DFT results

| compound | symmetry | system | functional | remark | result | experimental value |
|---|---|---|---|---|---|---|
| Cd3Zn3Se5Te | P3m1 | +0.8% biaxial strain in the (0001) plane | M05-2X | - | calculated smallest direct gap 3.786 eV | - |
| cubic GeTe | - | under 2 GPa | r²SCAN+SOC | - | volume 25.8 Å³ per atom | GeTe (Fm-3m) at ambient pressure: volume 27.16 Å³/atom (diffraction) |
| kotulskite (PdTe) | P63/mmc | - | r2SCAN meta-GGA | - | bulk modulus 105 GPa | - |
| Zr3TiSb4 | P-3m1 | - | mBEEF | - | calculated band gap 0.00 eV | - |
| trigonal CeCs2I6 | P-3m1 | - | PET-OMat-S (machine-learned potential) | - | bulk modulus 7 GPa | - |
| orthorhombic Ru2LaGe | Cmcm | - | PET-MAD-S 1.6 (machine-learned potential) | - | energy of formation -0.50 eV per atom | - |
| VZrS2Se2 | C2/m | - | r²SCAN+D3(BJ) | - | energy of formation -1.26 eV per atom | - |
| monoclinic C5H5ClIN | P21/m | ε = -2.25% along [001], all other strain components zero | rVV10 | - | mean electron mass 2.07 electron masses | - |
| BiNbO4 | Cmc21 | +2% uniaxial strain along [100] | DFT (PBEsol) | - | calculated band gap 2.23 eV | unstrained BiNbO4 (phase not stated): band gap 2.6 eV |
| monoclinic Lu2Si2Se7 | C2/m | - | r²SCAN50 | - | calculated band gap 3.71 eV | - |
| cubic NiCr3 | Pm-3n | +1% equibiaxial strain in (001), other strain components zero | r2SCAN meta-GGA | - | calculated band gap 0.00 eV | - |
| cubic ZnRu2Nb | Fm-3m | - | RPA@r²SCAN | - | energy of formation -0.29 eV per atom | - |
| NbNi2Cu3Al2 | P3m1 | - | SevenNet-0 (machine-learned potential) | without LO-TO splitting | top optical phonon 370 cm⁻¹ | - |
| cubic Ti | Fm-3m | - | GFN1-xTB (tight binding) | - | longitudinal speed of sound in a polycrystal 7.333 km/s; transverse speed of sound in a polycrystal 3.745 km/s; elastic Debye temperature 473.5 K | Ti (P63/mmc): longitudinal speed of sound 6.07 km/s (polycrystal, 295 K), transverse speed of sound 3.12 km/s (commercially pure), Debye temperature 420 K (compiled low-temperature limit) |
| C4H6N2O4 | P-1 | at 1 GPa | PET-MAD-S 1.6+D3(BJ) (machine-learned potential) | - | volume 8.3 Å³ per atom | C4H6N2O4 (P-1) at ambient pressure: volume 9.08 Å³/atom (150 K, diffraction) |
| tetragonal Zr3GeO8 | I-42m | under 4.5 GPa | TASK | - | mean electron mass 1.30 electron masses | - |
| orthorhombic NiZr3O | Cmcm | -1% strain applied along the [100] axis | PBEsol+DMFT | - | largest lasting moment of a d shell in the paramagnet 0.055 μB; largest instantaneous moment of a d shell 1.060 μB; mass enhancement of the quasiparticles 1.058 | - |
| tetragonal FeK3O4 | I4/mmm | - | DFT (PBEsol) | doubtful | hole mass (harmonic mean over directions) 1.700 m_e | - |
| tetragonal CoGe2 | P42/mnm | +2% equibiaxial strain in (001) | PET-OMat-S (machine-learned potential) | - | volume 17.4 Å³ per atom | - |
| tetragonal Pd2SrSi2 | P4/nmm | - | DFT (PBEsol) | - | density of states within about 0.2 eV of the Fermi level 0.462 states/eV per atom; shear modulus (Hill average) 40.30 GPa; Young's modulus (Hill average) 107.4 GPa; elastic constant C11 166.4 GPa; elastic constant C12 59.78 GPa; elastic constant C13 89.56 GPa | - |
| trigonal V2Ag2MgBaO8 | P-3 | +0.8% strain applied along the [0001] axis | HSE06 hybrid DFT | - | lattice constant a 5.509 Å; lattice constant c 7.321 Å; density 5.240 g/cm³; mean distance to the nearest neighbour 1.905 Å; shortest distance from Ag to its first shell of neighbours 2.347 Å; longest distance from Ag to its first shell of neighbours 2.453 Å | - |
| rhombohedral ZnHg2CdTe4 | R3m | lattice parameters set to PbHg2ZnTe4 values | r2SCAN meta-GGA | - | mean distance to the nearest neighbour 3.016 Å; mean distance from the Cd site to its 6 nearest neighbours 3.072 Å | - |
| Ge3P4 | P-43m | - | DFT-LDA | - | energy of formation 0.04 eV per atom | - |
| tetragonal CdBeSiO4 | I-4 | lattice parameters set to BeCdGeO4 values | r2SCAN meta-GGA | doubtful | hole mass (harmonic mean over directions) 1.995 m_e | - |